Computed values

alumotantite (aluminum tantalate) by r2SCAN+rVV10 => mean atomic volume 9.9 Å³/atom; vs experiment: volume = 10.06 Å³/atom (diffraction)
Sr3CrN3 (P63/m, No. 176) by DFT (r2SCAN) => mass density 4.33 g/cm3, ΔE vs. competing phases -44 meV per atom, cohesive energy of the solid 4.30 eV atom⁻¹, N(E_F) 0.12 per eV per atom